Simulation summary

CuI:S (N_S = 10^18.5 cm⁻³, T_growth = 350 °C, anion share = 0.74) by VASP (PBEsol with hybrid band edges) -> log₁₀(p/cm⁻³) 19.11, acceptor ionization energy 0.327 eV, decimal logarithm of the compensation charge density in cm⁻³ 18.46, log₁₀ solid solubility (cm⁻³) 18.35, supersaturation in energy terms 0.00963 eV
Hg2SiO4 (space group Fddd) by r2SCAN -> V/N 14.3 Å³ per atom
(110)-oriented fluorite-type CuAl2 surface by r2SCAN -> surface energy per unit area 1.45 J/m2
CsNiRu2As3 (space group Immm) by r2SCAN+rVV10 -> formation energy per atom -0.44 eV atom⁻¹
ordered Na0.5Li0.5AlO2 (space group R-3m, no. 166) by HSE06 -> calculated smallest direct band-gap energy E_g,dir 7.44 eV
ZnSnF6 (space group Pn-3, no. 201) by a hybrid's calculation of manganese's light (HSE06 ΔSCF on r2SCAN+U's structure, scaled to measurement) -> E_em(Mn²⁺) 2.28 eV
CN|Si2|Br at +2% strain with 25×10¹² electrons per cm² by Quantum ESPRESSO (PBE, charged gate) -> gate voltage -1.27 V, t_CET 1.69 nm
Pa3Te (space group Pm-3m, no. 221) by PBE -> V/N 24.1 Å³ per atom